DFT results

| compound | symmetry | system | functional | result | experiment |
|---|---|---|---|---|---|
| KMn2Fe8GaAs4 | P4/m | - | r2SCAN | formation energy from the elements -0.17 eV/atom | - |
| Zr2TaC3 | Immm | - | r2SCAN | density 8.97 g/cc; energy relative to the most stable decomposition products 10 meV atom⁻¹; cohesive energy per atom 7.96 eV/atom; electronic density of states at the Fermi level N(EF) 0.22 per eV per atom | - |
| ScPt6Zn | P4/mmm | - | r2SCAN | density 17.44 g/cc; energy relative to the most stable decomposition products -11 meV atom⁻¹; cohesive energy per atom 5.71 eV/atom; electronic density of states at the Fermi level N(EF) 0.76 per eV per atom | - |
| Ag2CdGeS4 | #7 | - | HSEsol | calculated direct gap Eg^dir 1.97 eV; calculated band gap including spin-orbit coupling 1.96 eV; density 4.91 g/cc; energy relative to the most stable decomposition products -15 meV atom⁻¹ | Ag2CdGeS4 (orthorhombic): density = 4.8334 g/cm³ (calculated from X-ray cell); Ag2CdGeS4 (orthorhombic, Pna2_1, Pna21): band gap = 2.32 eV; Ag2CdGeS4 (Pna21): band gap = 2.32 eV (UV/vis/NIR diffuse reflectance) |
| Cs2Rb3Sr2Ta2O8F3 | C2 | - | r2SCAN | high-frequency dielectric constant ε∞ (r2SCAN) 2.37 | - |
| AgMgPS4 | #7 | - | r2SCAN+rVV10 | volume 21.2 Å³ per atom | - |
| LaNi7Pt48Zn7Al | F-43m | - | r2SCAN | volume 14.9 Å³ per atom | - |
| AgRhTe4 | Cmcm | - | r2SCAN+rVV10 | density 7.68 g/cc; energy relative to the most stable decomposition products 219 meV atom⁻¹; cohesive energy per atom 3.22 eV/atom; electronic density of states at the Fermi level N(EF) 0.54 per eV per atom | - |
| vulcanite CuTe | Pmmn | - | r2SCAN | G-modulus 11 GPa; elastic modulus 28 GPa | - |
| Ca2BeAs2 | #72 | start: r²SCAN | GW (G₀W₀@r2SCAN) | calculated band gap 1.72 eV | - |
| Zr2RhB6 | #55 | - | r2SCAN | bulk modulus B0 253 GPa | - |
| ordered W0.5Mo1.5N3 | #193 | rich: N | r2SCAN | E_surf for the lowest-energy termination of the most easily formed face in the N-rich limit 2.26 J/m² | - |
| BiV3O9 | #20 | - | HSE06 | calculated direct gap Eg^dir 4.01 eV; calculated band gap including spin-orbit coupling 3.76 eV | - |
| Zn3(AsO4)2 | Cmce | - | HSE06 | volume 11.0 Å³ per atom | Zn3(AsO4)2 (P21/c): volume = 11.87 Å³/atom (diffraction) |
| ordered In1.5Ga0.5O3 | #148 | - | r2SCAN | formation energy from the elements -1.89 eV/atom | - |
| (11-20)-oriented LiNi2Ge2 surface | #164 | spin-restricted | r2SCAN | surface energy 1.00 J/m² | - |
| Cu3Al5As2Se6 | I-43m | - | r2SCAN+rVV10 | net spin moment 0.00 μB per atom | - |
| (001)-oriented TiPt2Cd surface | #59 | - | r2SCAN | non-dissociative H2 adsorption energy with the r2SCAN functional -0.24 eV | - |
| (001)-oriented GaSe2 surface | #2 | - | r2SCAN+rVV10 | surface energy 0.32 J/m² | - |
| (001)-oriented Zr2SiAsSe2 surface | #115 | slab: large | r2SCAN | energy of adsorption of CO (r²SCAN meta-GGA) -0.37 eV | - |
| La2Pt5Bi3 | Ibam | - | r2SCAN | density 13.08 g/cc; energy relative to the most stable decomposition products 154 meV atom⁻¹; cohesive energy per atom 5.00 eV/atom; electronic density of states at the Fermi level N(EF) 0.47 per eV per atom | - |
| TiRu2OsAl2 | Pmma | - | r2SCAN | bulk modulus B0 233 GPa | - |
| UZr3C4 | P2/c | (10-1) surface | r2SCAN | non-dissociative NH3 adsorption energy with the r2SCAN functional -0.78 eV | - |
| ScTi2N2 | #71 | - | r2SCAN | volume 12.3 Å³ per atom | - |
| Mg3ZrS4 | #194 | - | DD-RSH-CAM with spin-orbit coupling | calculated DD-RSH-CAM minimum direct gap minus fundamental gap 0.76 eV | - |
| MoO3 | P4/nmm | - | r2SCAN | net spin moment 0.00 μB per atom | - |
| WMoSe2S2 | #51 | - | r2SCAN+rVV10 | net spin moment 0.00 μB per atom | - |
| NaSrTaSiO6 | #216 | - | r2SCAN | volume 10.7 Å³ per atom | - |
| YSc2Co12Ga3 | P6/mmm | - | r2SCAN | net spin moment 0.00 μB per atom | - |
| Mg2Hf5O12 | P1 | - | r2SCAN | high-frequency dielectric constant 4.13; lowest zone-centre optical mode frequency 99 cm⁻¹; maximum phonon frequency ω_max at Γ (with NAC) 748 cm⁻¹ | - |
| Li11Ti6O18 | #11 | - | r2SCAN+U | density 3.39 g/cc; energy relative to the most stable decomposition products 48 meV atom⁻¹; electronic density of states at the Fermi level N(EF) 0.30 per eV per atom | - |
| Y3AsS3 | #214 | neutral sulfur vacancy (V_S), at the S-rich extreme | r2SCAN | formation enthalpy 4.38 eV | - |